Computed values

With r²SCAN+rVV10+SOC, we obtain for tetragonal SrGa₃Al (I4mm, no. 107) a mean density of states in a window of roughly ±0.2 eV centred on E_F of 0.196 states/eV per atom.
Calculations on tetragonal CsLiMnTe₂ (I4̄m2, no. 119) with DFT (PBEsol) (remark: not the ground state) yield a computed energy gap of 0.42 eV.
With hybrid DFT (HSE06), we obtain for Mg3Zn2S5 (I-4m2) a computed minimum direct energy gap of 3.930 eV.
With r²SCAN+D3(BJ), we obtain for rhombohedral ordered AgGaSe₁.₅Te₀.₅ (R3m, no. 160) a mean density of states in a window of roughly ±0.2 eV centred on E_F of 0.425 states/eV per atom.
Calculations on trigonal Cd₂MgSe₂Te (P3m1, no. 156) with r²SCAN-L (remark: doubtful: it includes the strain energy of another functional's geometry) yield a heat of formation of -0.82 eV per atom.
Calculations on LiO (C2/m) (-2.4% uniaxial strain along [010]) with hybrid DFT (HSE06) yield a computed energy gap of 4.84 eV. As measured, unstrained LiO (P63/mmc) has an optical gap of 3.0 eV (powder, 295 K, UV/Vis diffuse reflectance).
With r²SCAN+D3(BJ), we obtain for La2Te2S (R-3m) (remark: without LO-TO splitting) an ω_max(Γ) of 209 cm^-1.
With DFT (PBEsol), we obtain for cubic Mo₇Ir (Pm3̄, no. 200) a polycrystalline longitudinal elastic wave velocity v_l of 6.261 km/s, a v_t (polycrystal) of 3.289 km/s and a θ_D from the mean sound velocity of 441.2 K.
With DFT (r2SCAN), we obtain for hexagonal ScInSe₂ (P6₃/mmc, no. 194) (at the lattice parameters of ScInS₂) a mean density of states in a window of roughly ±0.2 eV centred on E_F of 0.123 states/eV per atom.
Calculations on orthorhombic In₄NAs₃ (Amm2, no. 38) (-2.25% biaxial strain in (001), no Poisson relaxation) with hybrid DFT (HSE06) yield a computed energy gap of 0.00 eV.
With r²SCAN+rVV10, we obtain for HfMoS3Te (P3m1) (+0.8% biaxial strain in the (0001) plane) an average volume per atom of 22.0 A^3/atom.
Calculations on hexagonal Au₅Cd (P6̄2m, no. 189) with TM (remark: doubtful: it includes the strain energy of another functional's geometry) yield a heat of formation of -0.09 eV per atom.
With SevenNet-l3i5 (machine-learned potential), we obtain for trigonal RuAg (P3m1, no. 156) a heat of formation of 0.36 eV per atom.
With DFT (PBEsol), we obtain for Al3PAs2 (Pmm2) a m_e* of 0.30 mₑ.
With DFT (r2SCAN), we obtain for monoclinic LuVS₄ (C2/c, no. 15) (at the lattice parameters of LuNbS₄) an average nearest-neighbor distance of 2.356 Å and an average of the 6 shortest interatomic distances from the V site of 2.411 Å.
With vdW-DF-cx, we obtain for trigonal Co₂InGe₂ (P3̄m1, no. 164) an average volume per atom of 15.0 A^3/atom.
With PET-OMat-S (machine-learned potential), we obtain for tetragonal Ge₂C (I4₁/amd, no. 141) an average volume per atom of 15.6 A^3/atom.
Calculations on monoclinic Ti₃Zn₆Si₂Ge (C2/m, no. 12) with DFT (PBEsol) yield a mean density of states in a window of roughly ±0.4 eV centred on E_F of 0.352 states/eV per atom, a Hill shear modulus of 80.79 GPa, an E_VRH of 199.9 GPa, a max. Γ phonon freq. (computed cell) of 344.7 cm^-1, a formation energy referenced to the P4/mmm phases of TiZn₂Si and TiZn₂Ge of 1.391 meV per atom and a ν_H of 0.237.
With HISS, we obtain for trigonal SrSi₂ (P3̄m1, no. 164) a computed energy gap of 0.00 eV. Experiment gives SrSi2 (SrSi2 type, P4332) a band gap of 0.04 eV (thermal gap from carrier density at 180-300 K, Hall carrier density).
With vdW-DF-cx+U, we obtain for CuZnHgBS4 (I-4) an average volume per atom of 17.5 A^3/atom.
Calculations on MgFeNi2C (P4/mmm) (-0.5% uniaxial strain along [100]) with DFT (r2SCAN) yield a mean density of states in a window of roughly ±0.2 eV centred on E_F of 0.564 states/eV per atom, a spin polarization ratio near the Fermi energy of 14.23 % and a maximum spin magnetic moment on a single atom of 2.394 μ_B.
With DFT (LDA), we obtain for rhombohedral ordered Mg₀.₅Zn₀.₅O (R3̄m, no. 166) (-0.8% axial strain in the [0001] direction) an average volume per atom of 9.2 A^3/atom.
Calculations on cubic LiTiPdIn (F4̄3m, no. 216) with DFT (PBEsol) yield an average volume per atom of 15.5 A^3/atom.
With hybrid DFT (HSE06), we obtain for tetragonal Zr₄C₅ (I4/m, no. 87) (remark: without LO-TO splitting) an ω_max(Γ) of 572 cm^-1.